Calculated properties

Q: What does DFT-r2SCAN give for Ni6InSb in Fm-3m?
A: The volume is 12.5 Å³ per atom.

When KVTeO5 (P21/c) is measured, the volume is 15.41 Å³/atom (293 K, diffraction).
Q: What does DFT-r2SCAN give for KVTeO5 in P-1?
A: The volume is 18.1 Å³ per atom.

As measured, ZnTe (P63mc) has a volume of 27.59 Å³/atom (diffraction).
Q: What does r2SCAN+D4 give for wurtzite ZnTe in P63mc?
A: The volume is 28.2 Å³ per atom.

Q: What does DFT-r2SCAN give for RbAuF6 in R-3?
A: The volume is 15.8 Å³ per atom.

Q: What does rev-vdW-DF2 give for La2TeI2 in R-3m?
A: The volume is 38.2 Å³ per atom.

Q: What does DFT-r2SCAN give for LuUO4 in P4/mmm?
A: The volume is 12.3 Å³ per atom.

Q: What does DFT-r2SCAN give for Sr3InRhO6 in R-3c?
A: The volume is 13.9 Å³ per atom.

In the lab, ThSe (Fm-3m) shows a volume of 25.19 Å³/atom (diffraction).
Task: estimate the r2SCAN+rVV10 result for ThSe in Fm-3m.
Answer: volume 26.0 Å³ per atom

Task: estimate the r2SCAN+rVV10 result for NbMoO5Cl in P21.
Answer: volume 16.1 Å³ per atom

Task: estimate the DFT-HSE06 result for K2HfO3 in Pnma.
Answer: volume 17.9 Å³ per atom

Q: What does optB86b-vdW give for TlGeCl2F in P21/m?
A: The volume is 27.9 Å³ per atom.

Task: estimate the HSE06+D3 result for KLiO in P4/nmm.
Answer: volume 11.9 Å³ per atom

Q: What does r2SCAN+rVV10 give for PbMgCl6 in C2?
A: The volume is 26.1 Å³ per atom.

Q: What does DFT-r2SCAN give for Cu2ZrS3 in C2/c?
A: The volume is 18.9 Å³ per atom.

Q: What does DFT-r2SCAN give for Mg3Ga8TeO18 in P3?
A: The volume is 9.9 Å³ per atom.

Task: estimate the HSE06+D3 result for CdInAlTe4 in I-4.
Answer: volume 31.8 Å³ per atom

Q: What does r2SCAN+D4 give for LaBiO2Se in I4mm?
A: The volume is 19.3 Å³ per atom.

Task: estimate the DFT-r2SCAN result for Li2Al2CO2 in R-3m.
Answer: volume 9.9 Å³ per atom

Q: What does DFT-r2SCAN give for CeNiBC in P4/nmm?
A: The volume is 12.5 Å³ per atom.

Experimentally, BaAu5 (P6/mmm) has a volume of 21.23 Å³/atom (diffraction).
Task: estimate the DFT-r2SCAN result for BaAu5 in P6/mmm.
Answer: volume 22.2 Å³ per atom

Q: What does r2SCAN+rVV10 give for KPtAl in P4/nmm?
A: The volume is 24.3 Å³ per atom.

Task: estimate the r2SCAN+rVV10 result for LuBiO4 in Cmmm.
Answer: volume 13.8 Å³ per atom

Task: estimate the DFT-r2SCAN result for HfTl in P-3m1.
Answer: volume 24.9 Å³ per atom

Q: What does DFT-r2SCAN give for Sr2H3I in P-3m1?
A: The volume is 19.9 Å³ per atom.